Calculated properties

Ag₂HgSe₂ (C2/m, #12) by DD-RSH-CAM with spin-orbit coupling → calculated DD-RSH-CAM direct–fundamental gap difference E_g,dir − E_g 0.40 eV
Nb4VNi4P4 (I4/m) by r2SCAN → ρ 7.70 g cm⁻³, energy relative to competing phases -17 meV atom⁻¹, cohesion energy 5.73 eV/atom, DOS at the Fermi level 0.45 per eV per atom
Ca3SnV12O32 (P1) by HSE06 (remark: the magnetic order is undecided) → maximum local magnetic moment 0.77 μB, spontaneous magnetization 0.07 T, energy of the lowest non-ferromagnetic order relative to the ferromagnetic state 1 meV per magnetic atom
ordered Mg₀.₅Zn₀.₅Se (P-4m2, #115) by r2SCAN → optical dielectric constant calculated with r2SCAN 5.22
Ti₃Ir₃Al₂ (P4/mmm, #123) by r2SCAN → bulk elastic modulus 183 GPa
farringtonite Mg₃(PO₄)₂ by HSE06 → calculated band gap E_g 7.18 eV
YMnW₂O₈ (P-1, #2) by r2SCAN+U → maximum local magnetic moment 4.14 μB, spontaneous magnetization 0.00 T, energy of the lowest non-ferromagnetic order relative to the ferromagnetic state -31 meV per magnetic atom
La₂₇RuIr₁₇ (P1, #1) by r2SCAN → volume per atom 26.6 Å^3/atom
TiIr7 (Fm-3m) by r2SCAN → ρ 20.34 g cm⁻³, energy relative to competing phases -20 meV atom⁻¹, cohesion energy 7.20 eV/atom, DOS at the Fermi level 0.57 per eV per atom
Al5O6(BO3) (Cmc21) by HSE06 → calculated band gap E_g 6.79 eV
Al₄ZrO₈ (C2/m, #12) by HSE06 → magnetic moment per atom 0.00 μ_B/atom
TaGa₂ (Cmmm, #65) by r2SCAN → ρ 11.11 g cm⁻³, energy relative to competing phases 89 meV atom⁻¹, cohesion energy 4.71 eV/atom, DOS at the Fermi level 0.32 per eV per atom
ZnGa2S4 (P-42m) by r2SCAN → heat of formation -0.88 eV/atom
KYTe₂ (R-3m, #166) by r2SCANh → heat of formation -1.72 eV/atom
C14 ZrAl₂ by the RPA on formation and cohesion (on r2SCAN's orbitals) (remark: from hcp Zr) → RPA formation energy -0.57 eV/atom; vs experiment: formation enthalpy -168.9 kJ/mol (C14 Laves, MgZn2 type (hP12), 298 K, solution calorimetry in liquid Al)
La₁₂Ga₂₀O₄₇Se (P1, #1) by DD-RSH-CAM with r2SCAN's spin-orbit coupling → calculated band gap E_g 4.54 eV
CePd3In2 (Pnma) by r2SCAN → calculated band gap E_g 0.00 eV
ordered Mg₀.₇₅Cd₀.₂₅Se (P-43m, #215), P on the Se site by r2SCAN+rVV10, against HSE06's band edges → donor transition level below the conduction band minimum 2.49 eV, acceptor ionization energy 1.16 eV, deepest defect level measured from the nearest band edge 1.16 eV
HfTaC (Pnma, #62) by r2SCAN → elongation of the Wulff polyhedron 1.05, flatness of the crystal's equilibrium form 1.06, percentage of total facet area from the dominant form in the equilibrium morphology 34 %, weighted surface energy γ̄ (Wulff shape) 2.66 J/m^2, E_form (5 nm NP) -0.367 eV/atom, equilibrium morphology sphericity 0.95
SrLa2Cu6 (P6/mmm) by r2SCAN → bulk elastic modulus 64 GPa
K₄Zr₅O₁₂ (P-3m1, #164) by r2SCAN for the defects, against the other code's G0W0 band edges → p-type Fermi-level pinning energy relative to the G₀W₀ valence band maximum 1.25 eV, E_CBM(G0W0) − E_F at the n-type doping limit -0.09 eV
BaMg(BO3)F (P-6) by HSE06 → volume per atom 13.5 Å^3/atom
CuCdAlTe3 (C2221) by r2SCAN+rVV10 → shear modulus 21 GPa, Young's modulus of elasticity 55 GPa
Ag₄₀SnSi₇O₃₂ (Cm, #8) by r2SCANh → calculated band gap in the presence of spin-orbit coupling 1.46 eV, ρ 7.47 g cm⁻³, energy relative to competing phases 21 meV atom⁻¹
Tl₃YS₃ (P2₁/m, #11) by HSE06 → calculated band gap E_g 1.53 eV
Mg₄Mo₂O₉ (P-3c1, #165), without spin polarization by r2SCAN+U → calculated minimum direct band gap 1.02 eV
CaCr4C4 (I4/m) by revTPSS → magnetic moment per atom 0.24 μ_B/atom
face-centered cubic Pr (111) surface by r2SCAN → surface energy γ 0.83 J/m^2
dhcp La (0001) surface, slab: large by r2SCAN → r²SCAN ΔE_ads(H) -0.87 eV, r2SCAN E_ad(CH₃) -0.04 eV, atomic hydrogen adsorption energy minus CH₃ adsorption energy from the r²SCAN meta-GGA -0.84 eV
NdFeO₃ perovskite, element: Fe by PBEsol+U+V (U and V by linear response) (remark: 4f moments left out) → largest magnetic moment on any atom calculated with PBEsol+U+V 3.88 μB
TiNb₂C₂ (C2/c, #15), isolated N solute atom by PBEsol → ΔH_sol(N on C site) -2.98 eV, enthalpy of solution of N substituting for C at the solubility limit 0.58 eV, ΔV per N-for-C substitution -2.2 Å^3
MnFeB (C2/m, #12) by r2SCAN → calculated band gap E_g 0.00 eV